Computed values

## Sn$_4$Hg$_2$Se$_3$Te$_3$ (#6)
PBE0-1/3 results
computed band gap: 1.7 eV

## (100)-oriented PdAgF$_4$ surface (#12), slab thickness = 7.1 Å
HSE06 results
computed band gap: 0.0 eV

## Ba$_2$CaS$_3$ (#71)
HSE06 results
computed band gap: 3.2 eV

## (100)-oriented CrB-type NbB surface, slab thickness = 8.2 Å
HSE06 results
computed band gap: 0.0 eV
experiment: bulk NbB (Cmcm): band gap 0 eV (a metal, no gap)

## Nb3IrPt2 (P4/mmm), (110) surface, 7.9 Å film
HSE06 results
computed band gap: 0.0 eV

## (110)-oriented B1 ScSe surface, slab thickness = 21.0 Å
HSE06 results
computed band gap: 0.0 eV

## Ag$_3$InSn$_2$ (#63)
HSE06 results
computed band gap: 0.0 eV

## Ti$_2$Pt$_2$In, slab model of the (100) surface, with a thickness of about 7 Å, orientation given in the ordered crystal's own axes
PBEsol results
computed band gap: 0.0 eV

## (100)-oriented CsAsF$_4$ surface (#5), slab thickness = 7.6 Å
HSEsol+SOC results
computed band gap: 6.3 eV

## (110)-oriented NiCuAl$_2$ surface (#123), slab thickness = 6.1 Å
HSE06 results
computed band gap: 0.0 eV

## (110)-oriented Zr$_5$VRu$_4$ surface (#123), slab thickness = 4.6 Å
r²SCAN results
remark: not the ground state; doubtful
computed band gap: 0.0 eV

## Ni$_2$Sn$_3$, slab model of the (0001) surface, film thickness ~12 Å
HSE06 results
computed band gap: 0.0 eV

## (001)-oriented V$_2$Rh$_3$ surface (#71), slab thickness = 13.7 Å
HSE06 results
computed band gap: 0.0 eV

## Sc$_2$SbBi (#57)
sX-LDA results
computed band gap: 0.0 eV

## W$_3$Si$_5$Ge (#5)
HSE06 results
computed band gap: 0.4 eV

## Cu$_8$Pt$_3$ (#12)
PBEsol results
computed band gap: 0.0 eV

## K2MgGeSe4 (I-42m), (001) surface, 10.0 Å film
HSE06 results
computed band gap: 1.2 eV

## Li6NCl3 (P-3m1)
r²SCAN results
computed band gap: 2.6 eV

## La6HfSc2 (Immm)
HSE06 results
computed band gap: 0.0 eV

## TlCdSb (Pnma)
HSE06 results
remark: doubtful
computed band gap: 0.3 eV

## (100)-oriented PdAl$_3$ surface (#62), slab thickness = 16.8 Å
LDA results
computed band gap: 0.0 eV

## rocksaline MgWN$_2$
PBEsol results
computed band gap: 1.0 eV

## (010)-oriented Ag$_2$AsSe$_3$ surface (#44), slab thickness = 6.0 Å
r²SCAN results
computed band gap: 0.0 eV

## (100)-oriented BaCdBiF surface (#129), slab thickness = 9.3 Å
r²SCAN+D3(BJ) results
computed band gap: 0.8 eV

## Zr$_2$Pt$_2$Ga (#15)
HSE06 results
computed band gap: 0.0 eV

## (11$\bar{2}$0)-oriented LaLuO$_3$ surface (#194), slab thickness = 5.7 Å
HSE06 results
computed band gap: 3.6 eV
experiment: LaLuO3 (Pnma): optical gap 5.6 eV (at an unstated temperature, on a single crystal)

## CuHg$_2$AlS$_4$ (#82)
HSE06 results
computed band gap: 1.4 eV

## Nb$_2$CN (#194)
MS-PBEl results
computed band gap: 0.0 eV

## CaYPS (#160)
PBEsol results
computed band gap: 0.4 eV

## (110)-oriented Mg$_2$SeTe surface (#122), slab thickness = 17.5 Å
r²SCAN+D4 results
computed band gap: 3.1 eV

## (010)-oriented LaCoAl surface (#12), slab thickness = 4.4 Å
WC results
computed band gap: 0.0 eV

## ferruccite (NaBF$_4$) (#63)
HSE06@PBE results
computed band gap: 10.6 eV